Computed values

1. Sc₃Ti₁₃C₈ (Pm3̄m, #221): r2SCAN shear modulus 92 GPa, Young's modulus 228 GPa
2. YAlO3 (Pnma): HSE06 volume 10.1 Å³ per atom [lab value: YAlO3 (P63/mmc): volume 12.34 Å³/atom (diffraction)]